DFT (PBEsol) run on stannite Cu2HgSiTe4 (No. 121), ε_[100] = -1%, uniaxial finished: energy relative to the unstrained structure = 0.359 meV atom⁻¹, applied uniaxial stress (σ > 0 for tension) = -0.404 GPa
MACE-MPA-0 (machine-learned potential) run on SrRu2Sn2 (No. 139) finished: compression modulus = 92 GPa
DFT (PBEsol) run on Ge2SnC2 (No. 46) finished: cell volume per atom = 16 Å³/atom
DFT-LDA run on AlCoAg14 (No. 65) finished: electronic density of states near the Fermi level (within about 0.4 eV) = 0.482 states/eV per atom, spin polarization near the Fermi level = -43.59 %, largest local magnetic moment (spin contribution) = 1.645 μ_B
r2SCAN meta-GGA run on PdSiTe (No. 29) finished: electronic density of states near the Fermi level (within about 0.4 eV) = 0.176 states/eV per atom, G_VRH = 54.10 GPa, Hill-averaged Young's modulus = 138.0 GPa, ν_VRH = 0.275, longitudinal sound speed in the polycrystalline material = 4.930 km/s, vt (polycrystal) = 2.747 km/s
MVS run on IrCo2RuSi4 (No. 47), under an applied pressure of 15 GPa finished: electronic density of states near the Fermi level (within about 0.2 eV) = 0.446 states/eV per atom
HSE06 hybrid DFT run on CoNi (No. 51), under an applied pressure of 20 GPa finished: electronic density of states near the Fermi level (within about 0.2 eV) = 0.340 states/eV per atom, spin polarization near the Fermi level = -43.94 %, largest local magnetic moment (spin contribution) = 2.136 μ_B [measured: CoNi (alloy, Fm-3m) at ambient pressure: ordered moment 1.8 μB (for Co, neutron diffuse scattering)]
r²SCAN+D3(BJ) run on SiSSe (No. 46) finished: formation energy from the elements = -0.7 eV per atom
r2SCAN meta-GGA run on Hf2Se3 (No. 12) finished: cell volume per atom = 23 Å³/atom
HSE06+D3 run on C6H10Br2HgN2S4 (No. 2) finished: theoretical bandgap = 4.1 eV
WC run on NbAg3 (No. 129), ε_[001] = -1.5%, uniaxial finished: 589 nm reflectivity = 68.27 %, refractive index at a wavelength of 589 nm = 2.055, 589 nm extinction coefficient = 4.072, refractive index at a wavelength of 193 nm = 0.971, 193 nm extinction coefficient = 1.687
rev-vdW-DF2 run on Zr4S4Se3Te (P3m1) finished: theoretical bandgap = 0.0 eV